Simulation summary

BaHfSb2O8 [C2/m], +0.75% biaxial strain in the (001) plane by HSE06 hybrid DFT → longest distance from Hf to its first shell of neighbours 2.088 Å, strain normal to the (001) plane -0.415 %
TiSnTaS₆ (titanium tin tantalum sulfide) [#146], biaxial ε_∥ = -0.8%, (0001) plane by rVV10 → volume 21.7 Å³ per atom
Nb-Ni compound Nb₂Ni [#129] by optPBE-vdW → energy of formation -0.12 eV per atom
ZrSi₃S₈ [#12] by r2SCAN+D3(BJ) → energy relative to the P-3m1 order 0.671 meV/atom
V5S8 [C2/m], +1.5% biaxial strain in the (100) plane, other dimensions held by GGA-PBEsol → density of states within about 0.4 eV of the Fermi level 0.712 states/eV per atom, spin polarisation near the Fermi level 17.85 %, largest spin moment on one atom 1.434 μB, energy relative to the unstrained cell 4.274 meV/atom, mean in-plane stress, positive in tension 3.127 GPa [measured: unstrained V5S8 (C2/m): ordered moment = 1.5 μB (for V, neutron diffraction)]
Mn-Ga compound Mn₂Ga₃ [#83], magnetic ordering: ferromagnetic by DFT-LDA → net moment 0.90 μB per atom
ZrCu2Ga [P63/mmc] by r2SCAN meta-GGA → density of states within about 0.2 eV of the Fermi level 0.420 states/eV per atom
Sb₂InSe₄Cl [#12] by PET-OMat-S (machine-learned potential) (remark: doubtful: it relaxed to a cell whose proportions differ from the given one's by over 8%) → energy of formation -0.46 eV per atom
Li3MgPt4Zn4 [Cm] by vdW-DF3-opt1 → calculated band gap 0.00 eV
Mn-Ni-Cd compound MnNi₆Cd [#123], keeping the MnNi₆Zn lattice by GGA-PBEsol → net moment 0.62 μB per atom
C₂₈H₂₆N₄S₄ [#2] by ωB97X → calculated smallest direct gap 4.644 eV
RbCuC2 [P42/mmc] by HSE06 hybrid DFT → bulk modulus 28 GPa
C6N4 [P21/c], +1.6% biaxial strain in the (010) plane by r2SCAN+D3(BJ) → mean electron mass 1.43 electron masses
Ni-Cu-Ga compound Ni₅CuGa₄ [#123] by r2SCAN meta-GGA → energy of formation -0.31 eV per atom
CdAl₂O₄ (cadmium aluminum oxide) [#74] by r2SCAN+SOC → mean electron mass 0.32 electron masses
MgZn₂S₃ (magnesium zinc sulfide) [#119] by r2SCAN meta-GGA → calculated smallest direct gap 3.112 eV
VCoSi [Pnma], +3% biaxial strain in the (010) plane by r2SCAN-L → density of states within about 0.4 eV of the Fermi level 0.734 states/eV per atom
SrGaSiH [P3m1], +2.4% biaxial strain in the (10-10) plane, other dimensions held by GW (G0W0@HSE06) → calculated smallest direct gap 1.780 eV
Sc3CoAg2 [Cmmm] by GGA-PBEsol → volume 17.7 Å³ per atom
KIn₂GaI₄ (potassium indium gallium iodide) [#10] by PET-OMat-S (machine-learned potential) → bulk modulus 14 GPa
Nb-Al compound NbAl₄ [#87] by GGA-PBEsol → density of states within about 0.2 eV of the Fermi level 0.554 states/eV per atom
C₉H₁₁NS₃ [#1] by TASK → hole mass (harmonic mean over directions) 3.448 m_e
PtCo3Ni [R3m], +1.5% uniaxial strain along [010] by GGA-PBEsol → net moment 1.23 μB per atom
Y-Ir-Pb compound Y₄Ir₇Pb₆ [#229], +1% axial strain in the [001] direction by PET-MAD-S 1.6 (machine-learned potential) → energy relative to the unstrained cell 1.028 meV/atom, uniaxial stress, positive in tension 1.643 GPa
Ba₂CuAs₂ (barium copper arsenide) [#36] by PET-OMat-S (machine-learned potential) → shear modulus (Hill average) 15.08 GPa, Young's modulus (Hill average) 39.34 GPa, Poisson's ratio (Hill average) 0.305, longitudinal speed of sound in a polycrystal 3.261 km/s, transverse speed of sound in a polycrystal 1.729 km/s, elastic Debye temperature 180.9 K
ordered Cs₂Se₀.₂₅S₀.₂₅Te₀.₅ [#10] by PET-OMat-S (machine-learned potential) → lowest optical phonon at the zone centre (negative if imaginary) 25.42 cm⁻¹
Ru-Co-Ir compound RuCoIr₆ [#123], under 10 GPa by DFT-LDA → density of states within about 0.2 eV of the Fermi level 1.098 states/eV per atom
Pt-Ni-Al compound PtNi₅Al₆ [#65] by EAM (force field) → volume 13.4 Å³ per atom
Mn-Co-Ga compound Mn₅Co₆Ga [#65] by r2SCAN meta-GGA → net moment 1.67 μB per atom
CaZn₂Si₂ (calcium zinc silicide) [#139], keeping the CaAu₂Si₂ lattice by r2SCAN meta-GGA → density of states within about 0.2 eV of the Fermi level 0.150 states/eV per atom
Ta-Ti-W-Co compound Ta₂TiWCo₈ [#115], under 6 GPa by PBEsol+DMFT → largest lasting moment of a d shell in the paramagnet 0.303 μB, largest instantaneous moment of a d shell 1.614 μB, mass enhancement of the quasiparticles 1.412
ZnNbVO₆ (zinc niobium vanadium oxide) [#8] by HSE06 hybrid DFT → calculated band gap 3.99 eV